Calculated properties

| crystal | space group | system | measured | method | remark | result |
|---|---|---|---|---|---|---|
| LiMnAs (lithium manganese arsenide) | #129 | - | a = 4.262 Å (10 K, neutron powder diffraction) | DFT-PBEsol | - | lattice constant a 4.070 Å; lattice constant c 6.039 Å |
| Hf3Se4Te2 | #164 | substitutional arsenic on the tellurium site (AsTe), on 1 of 8 sublattice sites | - | DFT (LDA) | doubtful: it includes the strain energy of another functional's geometry | substitution energy 0.8 eV |
| BaPb3 | R-3m | (0001) surface, 22.6 Å film | - | PBE+D3(BJ) | - | density of states within about 0.2 eV of the Fermi level 0.473 states/eV per atom |
| AgGaBr4 | C2/m | - | - | PBE+D3(BJ) | - | lattice constant a 12.54 Å; lattice constant b 3.818 Å; lattice constant c 6.926 Å; density 5.133 g/cm³; mean distance to the nearest neighbour 2.590 Å; β of the conventional cell 104.0 ° |